Calculated properties

Crystal; Symmetry; Theory; Result; experimental value
NbO(PO4); Pna2_1; r2SCAN; mean atomic volume 14.5 Å³/atom; volume = 14.13 Å³/atom (diffraction)
Cu3GaAl2Se6; C2; r2SCAN; "mh* (Fröhlich model) 0.63 m₀; Fröhlich-model mass m* of conduction electrons 0.14 m₀"; -
Ge3P4; P-43m; r2SCAN; "Ge RMS displacement per axis at 298 K 0.085 Å; P RMS displacement per axis at 298 K 0.090 Å"; -
EuTaO4; C2/c; r2SCAN; "average on-site force constant of Eu 212 N/m; average on-site force constant of Ta 589 N/m; average on-site force constant of O 219 N/m"; -